Calculated properties

According to rSCAN, A15 niobium-tin in #223 has an enthalpy of formation of -0.22 eV per atom. In experiments on NbSn0.3333 (alloy, Pm-3n), the formation enthalpy is -21.59 kJ/mol (298 K, Knudsen effusion mass spectrometry at high temperature).

According to OFR2, NbIrSi in #189 has a DOS within ~0.2 eV of E_F of 0.773 states/eV per atom.